Computed values

crystal & symmetry & system & method & remark & result & observed \\
\hline
cesium strontium cadmium chloride (Cs2SrCdCl6) & Fm-3m & - & PBEsol+D3 & - & atomic volume 31.0 Å3/atom & - \\
zinc-blende magnesium selenide & - & under biaxial strain of -1.2% in the (001) plane & PET-OMAD-S (machine-learned potential) & - & lattice thermal conductivity (κ_xx + κ_yy + κ_zz)/3 at room temperature 11.89 W m⁻¹ K⁻¹; lattice thermal conductivity κ_⊥ (normal to c) at room temperature 11.89 W m⁻¹ K⁻¹; lattice thermal conductivity parallel to c (300 K) 11.88 W m⁻¹ K⁻¹; isotopically pure lattice thermal conductivity κ_pure at room temperature, averaged over x, y and z 12.46 W m⁻¹ K⁻¹ & - \\
InGa3N4 & P3m1 & - & DFT-HSE06 & - & calculated electronic band gap 1.88 eV & In0.25Ga0.75N (alloy, wurtzite, P63mc): band gap 2.71 eV (film, spectroscopic ellipsometry) \\
LaLuCo2Si2 & Imma & - & DFT-HSE06 & doubtful & calculated electronic band gap 0.26 eV & - \\
wolframite-type nickel molybdate & - & under biaxial strain of +1% in the (010) plane & DFT-HSE06 & not the ground state & maximum site-projected spin moment 1.751 Bohr magnetons; strain-induced change in total energy 1.886 meV atom⁻¹; average in-plane normal stress (+ tensile, − compressive) 2.800 GPa & unstrained NiMoO4 (C2/m): ordered moment 1.45 μB (for Ni, 1.5 K, neutron powder diffraction) \\
BaPtAlSn2 intermetallic & Imm2 & - & DFT-r2SCAN & - & mass per unit volume 7.813 g/cm3; average nearest-neighbor distance 2.779 angstrom; unit cell dimension a 4.608 angstrom; unit-cell parameter b 4.838 angstrom; c 11.38 angstrom; mean Al-site bond distance (CN = 2) 2.530 angstrom & - \\
HfTi2Re intermetallic & Immm & - & LAK & doubtful: it includes the strain energy of another functional's geometry & formation energy from the elements -0.29 eV/atom & - \\
HfTiNbAu intermetallic & P4mm & - & PET-OMat-S (machine-learned potential) & - & Voigt–Reuss–Hill shear modulus 43.35 GPa; Young's modulus E in the Hill approximation 117.5 GPa; second-order elastic constant C11 167.9 GPa; second-order elastic constant C12 135.4 GPa; second-order elastic constant C13 107.0 GPa; second-order elastic constant C33 178.5 GPa & - \\